{"compound": "hafnium nickel tin half-Heusler", "method": "r2SCAN+D3", "E_f [eV per atom]": -0.70}
{"compound": "chalcopyrite cadmium silicon phosphide", "system": "at the r²SCAN equilibrium geometry", "method": "r2SCAN0", "theoretical min. direct gap [eV]": 2.80, "measured": "smallest direct gap = 2.71 eV (chalcopyrite, 90 K, thermoreflectance)"}
{"compound": "NASICON-type RbTi₂(PO₄)₃", "method": "r2SCAN+D4", "single-crystal elastic constant C33 [GPa]": 243, "single-crystal elastic constant C44 [GPa]": 87.0, "single-crystal elastic constant C66 [GPa]": 52.6}
{"compound": "LiAlSi₂O₆", "space_group": "C2/c", "method": "PBE0", "isotropic shear modulus [GPa]": 82.9, "isotropic modulus of elasticity E [GPa]": 209, "polycrystalline Poisson's ratio ν": 0.259, "single-crystal elastic constant C11 [GPa]": 225, "single-crystal elastic constant C12 [GPa]": 95.0, "single-crystal elastic constant C13 [GPa]": 106, "measured": "shear modulus = 72 GPa (spodumene, single crystal, 298 K, isotropic aggregate value), Poisson's ratio = 0.26 (spodumene, isotropic Voigt-Reuss-Hill average from single-crystal elastic constants); LiAlSi2O6 (keatite type, P41212): Young's modulus = 118 GPa (ceramic)"}
{"compound": "antifluorite Mg2Ge", "space_group": "Fm-3m", "method": "revPBE+D3", "bulk modulus B_0 [GPa]": 57, "measured": "bulk modulus = 54.6 GPa (single crystal, from measured single-crystal elastic constants)"}
{"compound": "TaFe2", "space_group": "P63/mmc", "method": "vdW-DF-cx", "average volume per atom [Å^3/atom]": 12.4}
{"compound": "fcc nickel", "method": "DFT (PBEsol)", "single-crystal elastic constant C33 [GPa]": 321, "single-crystal elastic constant C44 [GPa]": 151, "single-crystal elastic constant C66 [GPa]": 151, "measured": "C44 = 124.7 GPa (cubic, single crystal, 298 K)"}
{"compound": "natrotantite (Na₂Ta₄O₁₁)", "system": "at the r²SCAN equilibrium geometry", "method": "G0W0 from r2SCAN", "theoretical band gap E_g [eV]": 5.41, "measured": "band gap = 4.1 eV (powder, UV-vis diffuse reflectance)"}
{"compound": "gamma'-MoC", "space_group": "P63/mmc", "method": "LAK", "E_f [eV per atom]": 0.18, "measured": "MoC (phase not stated): formation enthalpy = -28.5 kJ/mol, or -0.148 eV/atom (298.15 K)"}
{"compound": "KBaB5O9", "space_group": "P21/c", "system": "on the r2SCAN structure", "method": "DD-RSH-CAM with spin-orbit coupling", "theoretical min. direct gap [eV]": 9.50}
{"compound": "kosmochlor (NaCrSi₂O₆)", "method": "HSE06+D3", "Cr spin moment [Bohr magnetons]": 2.42, "measured": "ordered moment = 2.3 μB (for Cr)"}
{"compound": "fcc platinum", "method": "vdW-DF3-opt2", "isotropic shear modulus [GPa]": 55.6, "isotropic modulus of elasticity E [GPa]": 156, "polycrystalline Poisson's ratio ν": 0.402, "single-crystal elastic constant C11 [GPa]": 326, "single-crystal elastic constant C12 [GPa]": 237, "single-crystal elastic constant C13 [GPa]": 237, "measured": "shear modulus = 60.8 GPa (fcc (A1)), Young's modulus = 170 GPa (fcc), Poisson's ratio = 0.39, C11 = 347 GPa (cubic, single crystal, 298 K), C12 = 254 GPa (extrapolated to 0 K)"}